Crystal	Space group	Case	Method	Remark	Result	experiment
Cu2FeSnS4	I-42m	-	DFT (PBEsol)	not the ground state	volume 19.0 Å³/atom	volume = 19.91 Å³/atom (diffraction)
tetragonal HfTa4W5	P4/mmm	sheared by +3.6% between the [100] and [001] axes	r2SCAN+rVV10	-	density of states within about 0.2 eV of the Fermi level 0.881 states/eV per atom	-
tetragonal Fe3Co3Pt2	P4mm	-	DFT (PBEsol)	-	lattice constant a 2.763 Å; lattice constant c 12.58 Å; density 12.70 g/cm³; mean distance to the nearest neighbour 2.454 Å	-
trigonal Ba2MnZnO2SeS	P3m1	ferromagnetic (0001) sheets with alternating magnetization	DFT (PBEsol)	-	volume 21.9 Å³/atom	-
hexagonal CaPdO3	P6_3/mmc	under 8 GPa pressure	hybrid DFT (HSE06)	-	lattice constant a 5.134 Å; lattice constant c 5.181 Å; density 5.462 g/cm³; mean distance to the nearest neighbour 2.084 Å; shortest distance from O to its first shell of neighbours 1.963 Å; longest distance from O to its first shell of neighbours 1.963 Å	-
tetragonal CaCoC	P4/nmm	-	DFT (PBEsol)	-	volume 15.1 Å³/atom	-
Fe6In2SnPb3	Imm2	at 9 GPa	HSEsol	not the ground state	density of states within about 0.4 eV of the Fermi level 0.335 states/eV per atom; spin polarisation near the Fermi level -8.79 %; largest spin moment on one atom 2.843 μB	-
monoclinic BaV3O8	C2/m	+2% biaxial strain parallel to (001)	DFT (r2SCAN)	-	volume 15.5 Å³/atom	-
CoPtIr2Ge2Si6	Pm	-3% biaxial strain in the (001) plane, other dimensions held	HISS+SOC	-	density of states within about 0.4 eV of the Fermi level 0.201 states/eV per atom	-
tetragonal TiTa4W5	P4/mmm	-	DFT (r2SCAN)	doubtful: two programs disagree under PBEsol	refractive index at 589 nm 2.724; extinction coefficient at 589 nm 2.656; extinction coefficient at 193 nm 3.435	-
tetragonal AuAlS2	I-42d	-	hybrid DFT (HSE06)	-	calculated band gap 1.93 eV	-
ZrSi2	Cmcm	+2% biaxial strain in the (010) plane, other dimensions held	DFT (r2SCAN)	-	mean distance to the nearest neighbour 2.614 Å; shortest distance from Si to its first shell of neighbours 2.418 Å; longest distance from Si to its first shell of neighbours 3.003 Å	-